First-principles data

Formula; Symmetry; System; Theory; Remark; Bulk modulus [GPa]; experimental value
beta-Si3N4; P63/m; -; DFT-PBEsol; -; 242; bulk modulus = 270 GPa (equation of state)
tetragonal Ga3InP4; P-4m2; lattice parameters set to InGa3As4 values; PET-OMat-S+D3(BJ) (machine-learned potential); -; 41; -
tetragonal Ge2O6PbSr; P4/mmm; -; DFT-PBE; -; 157; -
cubic Fe (iron); Fm-3m; -; SCAN; doubtful; 352; Fe (Im-3m): bulk modulus = 170 GPa (isothermal)
trigonal Ga2S3 (gallium(III) sulfide); P-3m1; lattice parameters set to In2S3 values; PET-OMat-S+D3(BJ) (machine-learned potential); -; 10; Ga2S3 (Cc): bulk modulus = 47 GPa (powder, high-pressure X-ray diffraction)
cubic Mn2SiO4 (manganese orthosilicate); Fd-3m; -; PET-OMat-S (machine-learned potential); not the ground state; 161; Mn2SiO4 (olivine, Pnma): bulk modulus = 128 GPa (single crystal, 298 K, adiabatic)
rhombohedral Al2InN5Sc2; R-3m; -; PET-MAD-S 1.6+D3(BJ) (machine-learned potential); -; 227; -
rhombohedral BNbPb2; R3m; -; PET-OMat-S (machine-learned potential); doubtful: it relaxed to a cell whose proportions differ from the given one's by over 8%; 22; -
cubic CeSn3; Pm-3m; -; DFT-r2SCAN; -; 68; bulk modulus = 55 GPa
zinc-blende GeSn; -; -; optB88-vdW; -; 45; -
rhombohedral Al2AsSb; R3m; -; PET-OMAD-S (machine-learned potential); -; 57; -
hexagonal AsBeIn; P6_3/mmc; -; PET-MAD-S 1.6 (machine-learned potential); -; 38; -
rhombohedral CdHgSTe; R3m; -; PET-OMAD-S (machine-learned potential); -; 46; -
tetragonal C2MoSi; P-4m2; -; DFT-PBE; -; 204; -
MgCd2ZnSe4; R3m; -; SevenNet-0 (machine-learned potential); -; 47; -
Ga4P3As; Cm; -; DFT-PBEsol; -; 81; -